{"formula": "ordered In0.5Ga0.5N", "sg": "P-3m1", "case": "on the lattice of InAlN2", "xc": "r²SCAN", "CBM effective mass [mₑ]": 0.12}
{"formula": "C20H20F6O4PS12", "sg": "P-1", "xc": "TM", "density of states within about 0.4 eV of the Fermi energy [states/eV per atom]": 0.068}
{"formula": "ordered PbSe0.5Te0.5", "sg": "Pmn21", "xc": "HSEsol", "computed direct gap E_g,dir [eV]": 0.822, "measured": "PbSe0.5Te0.5 (alloy, Fm-3m): band gap = 0.3 eV (300 K, optical gap)"}
{"formula": "RbCuInF6", "sg": "P-31m", "xc": "r²SCAN", "density of states within about 0.4 eV of the Fermi energy [states/eV per atom]": 0.248, "spin polarization ratio near the Fermi energy [%]": -83.60, "largest on-site spin moment [Bohr magnetons]": 0.834, "energy relative to the P312 ordering [meV per atom]": 99.86}
{"formula": "rock-salt SnTe", "xc": "r²SCAN", "crystallographic density D_x [g/cc]": 6.330, "mean NN distance [angstrom]": 3.185, "unit-cell edge length a [angstrom]": 6.370, "min. NN distance for Sn [angstrom]": 3.185, "measured": "density = 6383 kg/m³, or 6.383 g/cm³ (rock salt, 300 K), a = 6.33 Å (rock-salt, 300 K)"}
{"formula": "Al2V3Mo2", "sg": "C2/m", "case": "on the lattice of Hf2V3Mo2", "xc": "vdW-DF2", "density of states within about 0.2 eV of the Fermi energy [states/eV per atom]": 0.840}
{"formula": "Fe3Co3Ni", "sg": "I4mm", "xc": "GGA-PBEsol", "wavenumber of the lowest-lying optical phonon at the Brillouin zone centre (negative if imaginary) [cm-1]": 82.65}
{"formula": "half-Heusler UPtSn", "xc": "HSE03", "net magnetic moment μ [μ_B/atom]": 0.70}
{"formula": "Mg5ZnSe3Te3", "sg": "P3m1", "case": "-0.75% biaxial strain in the (11-20) plane", "xc": "GGA-PBEsol", "hole conductivity effective mass (directional harmonic mean) [mₑ]": 0.376, "strain energy per atom [meV per atom]": 0.644, "direction-averaged in-plane stress σ_ip (positive for tension) [GPa]": -0.456}
{"formula": "AgAuAl2S4", "sg": "P2221", "xc": "GGA-PBEsol", "remark": "doubtful", "hole conductivity effective mass (directional harmonic mean) [mₑ]": 0.710}
{"formula": "C6H16Al2Cl4N2", "sg": "P-1", "case": "at 1.5 GPa", "xc": "HSE06+D3(BJ)", "remark": "doubtful: the cell isn't fully relaxed", "computed band gap [eV]": 7.04}
{"formula": "Mn4Fe2PbSn", "sg": "P-4m2", "xc": "OFR2", "remark": "not the ground state; doubtful: the cells may be in different spin or electronic states, so their differences needn't come from the stated change", "net magnetic moment μ [μ_B/atom]": 1.95}